At the r2SCAN level, KCd(NO2)3 (space group R3) (remark: signs depend on the cell's orientation) shows an electronic contribution to the electro-optic coefficient r33 of 4.15 pm/V, an electronic contribution to the electro-optic coefficient r13 of 1.60 pm/V, an electronic contribution to the electro-optic coefficient r51 of 1.60 pm/V, an electronic contribution to the electro-optic coefficient r41 of 0.00 pm/V, an electronic contribution to the electro-optic coefficient r22 of 0.15 pm/V and an electronic contribution to the electro-optic coefficient r11 of -0.12 pm/V.
According to r2SCAN+rVV10, TlAuCl4 (space group C2/c, #15) has a u_rms(Tl) along a at 298 K of 0.213 angstrom, a Tl rms displacement from equilibrium along b, ⟨u_b²⟩^(1/2), at 298 K of 0.178 angstrom, an rms thermal displacement of Tl atoms parallel to c at 298 K of 0.183 angstrom, a u_rms(Au) along a at 298 K of 0.174 angstrom, an Au rms displacement from equilibrium along b, ⟨u_b²⟩^(1/2), at 298 K of 0.133 angstrom and an rms thermal displacement of Au atoms parallel to c at 298 K of 0.128 angstrom.
According to r2SCAN, AgCrSnSe4 (space group Imma, #74) (at 600 K) has a κL along a in a single 100 nm grain of 1.0 W/(m K), a lattice contribution to the thermal conductivity along b within one grain of size 100 nm of 1.1 W/(m K) and a grain-interior phonon thermal conductivity parallel to c at 100 nm grain size of 0.95 W/(m K).
According to r2SCAN, ottemannite Sn2S3 (space group Pnma, #62) has a mh* (Fröhlich model) of 0.84 m₀ and an electron effective mass in the Fröhlich model of 0.96 m₀.
According to PBEsol + spin-orbit coupling, BaAuAl2 (space group Cmcm) has a λep of 0.38, a share of the total EPC constant due to the three lowest-frequency phonon branches of 17 %, a superconducting Tc of 0.16 K, an anisotropic superconducting transition temperature of 0.19 K, a Tc (McMillan) of 0.20 K and an Allen–Dynes Tc of 0.20 K.
According to HSE06 + spin-orbit coupling, holes in LiSr2Si3 (space group Fddd, #70) has a S (900 K, doping 1e+18 cm⁻³) of -30 μV K⁻¹, a S (900 K, doping 1e+19 cm⁻³) of -27 μV K⁻¹, a S (900 K, doping 1e+20 cm⁻³) of 9 μV K⁻¹ and a S (900 K, doping 1e+21 cm⁻³) of 68 μV K⁻¹.
At the HSE06 level, cubic K2NaYF6 shows an optical permittivity ε_opt of 1.92, a real part of the refractive index of 1.38, a n_max − n_min of 0.000, a reflectivity below the band gap of 0.026 and an electronic contribution to the polarizability of 9.29 Å³ per formula unit.
At the HSE06 + spin-orbit coupling level, holes in rhombohedral B4C (space group R-3m, #166) shows a (S²σ/τ)_max at T = 300 K of 35 ×10¹⁰ W/(m K² s), a (S²σ/τ)_max at T = 600 K of 66 ×10¹⁰ W/(m K² s) and a (S²σ/τ)_max at T = 900 K of 95 ×10¹⁰ W/(m K² s).
At the r2SCAN+rVV10 level, MgSb2Te4 (space group R-3m, #166) (at 300 K) shows a phonon frequency below which 50% of the heat is carried for a grain size of 100 nm of 45 cm⁻¹ and a phonon frequency below which 90% of the heat is carried for a grain size of 100 nm of 94 cm⁻¹.
In experiments on BaCr2O4 (Pmmn), the volume is 13.37 Å³/atom (diffraction). According to r2SCAN+U, BaCr2O4 (space group Pmmn) has a volume of 13.5 Å³ per atom.
According to r2SCAN + spin-orbit coupling, electrons in Ba2BiVO6 (space group Cmc21, #36) has a S (300 K, doping 1e+18 cm⁻³) of -600 μV K⁻¹, a S (300 K, doping 1e+19 cm⁻³) of -402 μV K⁻¹, a S (300 K, doping 1e+20 cm⁻³) of -206 μV K⁻¹ and a S (300 K, doping 1e+21 cm⁻³) of -30 μV K⁻¹.
According to r2SCAN+rVV10, La4N2Te2Se (space group C2/m, #12) has a mean on-site force constant Φii of La of 145 N/m, a mean on-site force constant Φii of N of 142 N/m, a mean on-site force constant Φii of Te of 60 N/m and a mean on-site force constant Φii of Se of 97 N/m.
According to r2SCAN + spin-orbit coupling, luzonite-type InGa3N4 has an intrinsic electron or hole concentration at 900 K of 1.2e+16 per cm³.
According to r2SCAN, Yb2Sn (space group P63/mmc, #194) has a pressure dependence ∂νi/∂P of the highest-frequency vibration of 4.2 cm-1/GPa, a Grüneisen parameter γi of the highest-wavenumber mode of 1.30, a smallest Gruneisen parameter of phonon modes at 50 cm-1 and above of 0.9 and a bulk modulus of elasticity of 44 GPa.
According to r2SCAN+U, Bi2NiMnO6 (space group C2/c, #15) (at 300 K) has a median mean free path (MFP) of heat-conducting phonons of 23 nm, a median group speed of heat-conducting phonon modes of 2.4 km/s and a median relaxation time τ of the heat carriers of 11 ps.
At the r2SCAN level, CuRhO2 (space group P63/mmc, #194) (at 300 K) shows a cubic anharmonic force as a percentage of the harmonic force at classical thermal displacements of 15, a percent of heat-carrying phonon scattering due to four-phonon processes of 14 and a tunnelling contribution as a percentage of thermal conductivity of 0.00.
At the r2SCAN level, Mg3PtO2(BO3)2 (space group C2/m, #12) shows a formation energy of -2.44 eV per atom.
According to r2SCAN, CaAl2O4 (space group P21/c) has a pressure dependence ∂νi/∂P of the highest-frequency vibration of 3.8 cm-1/GPa, a Grüneisen parameter γi of the highest-wavenumber mode of 0.36 and a bulk modulus of elasticity of 86 GPa.
According to r2SCAN+rVV10, K2GeSe3 (space group P-1) (at 300 K) has a phonon frequency below which 50% of the heat is carried of 25 cm⁻¹ and a phonon frequency below which 90% of the heat is carried of 97 cm⁻¹.
At the r2SCAN level, CaSi2B2O8 (space group P-1) (at 600 K) shows a cubic anharmonic force as a percentage of the harmonic force at classical thermal displacements of 14, a percent of heat-carrying phonon scattering due to four-phonon processes of 15 and a tunnelling contribution as a percentage of thermal conductivity of 50.
At the r2SCAN level, Ba8ZrTi7O24 (space group I4mm) (remark: has imaginary modes; without LO-TO splitting) shows a highest Γ-point phonon frequency of 801 cm⁻¹.
At the r2SCAN level, CuGaF6 (space group R-3) (at 300 K) shows a lattice thermal conductivity along the a axis of 12 W/(m K), a lattice thermal conductivity along the b axis of 12 W/(m K) and a lattice thermal conductivity κl in the c direction of 18 W/(m K).
According to HSE06 + spin-orbit coupling, BiScSe3 (space group R3m) has an intrinsic a-axis conductivity per unit relaxation time (σa/τ) at T = 300 K of 4.3e-06 ×10¹⁸ per Ω m s, an intrinsic a-axis conductivity per unit relaxation time (σa/τ) at T = 600 K of 0.0058 ×10¹⁸ per Ω m s, an intrinsic a-axis conductivity per unit relaxation time (σa/τ) at T = 900 K of 0.087 ×10¹⁸ per Ω m s, a relaxation-time-normalized electrical conductivity of the undoped crystal parallel to the c axis at 300 K of 4.8e-06 ×10¹⁸ per Ω m s, a relaxation-time-normalized electrical conductivity of the undoped crystal parallel to the c axis at 600 K of 0.0052 ×10¹⁸ per Ω m s and a relaxation-time-normalized electrical conductivity of the undoped crystal parallel to the c axis at 900 K of 0.065 ×10¹⁸ per Ω m s.
At the HSE06 + spin-orbit coupling level, holes in Pb2O3 (space group Cmcm, #63) shows a (S²σ/τ)_max at T = 300 K of 20 ×10¹⁰ W/(m K² s), a (S²σ/τ)_max at T = 600 K of 43 ×10¹⁰ W/(m K² s) and a (S²σ/τ)_max at T = 900 K of 57 ×10¹⁰ W/(m K² s).
At the r2SCAN+rVV10 level, NaDySe2 (space group R-3m) shows a Na phonon band center of 149 cm⁻¹, a Dy phonon band center of 104 cm⁻¹ and a Se phonon band center of 138 cm⁻¹.
At the HSE06 + spin-orbit coupling level, holes in smirnite (Bi2O2(TeO3)) shows a S (900 K, doping 1e+18 cm⁻³) of 688 μV K⁻¹, a S (900 K, doping 1e+19 cm⁻³) of 490 μV K⁻¹, a S (900 K, doping 1e+20 cm⁻³) of 293 μV K⁻¹ and a S (900 K, doping 1e+21 cm⁻³) of 109 μV K⁻¹.
At the r2SCAN level, AlP (space group P42/mnm, #136) (at 600 K) shows a phonon thermal conductivity of 22 W/(m K), a κ_lat without phonon-isotope scattering of 22 W/(m K), a κL at 100 nm grain size of 13 W/(m K), a phononic thermal diffusivity of 12 mm²/s, a heat capacity at constant volume (Cv) of 1.83 MJ/(m³ K) and a heat-capacity-weighted relative anharmonic linewidth (% of phonon frequency) of 1.1.
According to r2SCAN + spin-orbit coupling, electrons in Ba2GeS4 (space group P21/m, #11) has a (S²σ/τ)_max at T = 300 K of 7.9 ×10¹⁰ W/(m K² s), a (S²σ/τ)_max at T = 600 K of 15 ×10¹⁰ W/(m K² s) and a (S²σ/τ)_max at T = 900 K of 22 ×10¹⁰ W/(m K² s).
According to r2SCAN and r2SCAN+rVV10, Ag2SiTe3 (space group Cc) (remark: signs depend on the cell's orientation) has an ionic Pockels coefficient r11 of -2.35 pm/V, an ionic Pockels coefficient r42 of -0.84 pm/V, an ionic Pockels coefficient r62 of 0.51 pm/V, an ionic Pockels coefficient r23 of 0.02 pm/V, an ionic Pockels coefficient r21 of 0.64 pm/V and an ionic Pockels coefficient r13 of -1.02 pm/V.
According to r2SCAN, MgIn2TiO6 (space group R3, #146) has a powder SHG coefficient of 3.75 pm/V, a d_max for E(2ω) ∥ E(ω) of 5.48 pm/V and a Miller coefficient of 0.084 pm/V.
According to r2SCAN, Ca2Nb2O7 (space group P-1) (at 600 K) has a phonon thermal conductivity of 1.7 W/(m K), a κ_lat without phonon-isotope scattering of 1.7 W/(m K), a κL at 100 nm grain size of 1.5 W/(m K), a phononic thermal diffusivity of 0.65 mm²/s, a heat capacity at constant volume (Cv) of 2.58 MJ/(m³ K) and a heat-capacity-weighted relative anharmonic linewidth (% of phonon frequency) of 6.7.
According to r2SCAN, YRh4B4 (space group P42/nmc) has an Y RMS displacement per axis at 0 K of 0.039 angstrom, a Rh RMS displacement per axis at 0 K of 0.034 angstrom and a B RMS displacement per axis at 0 K of 0.063 angstrom.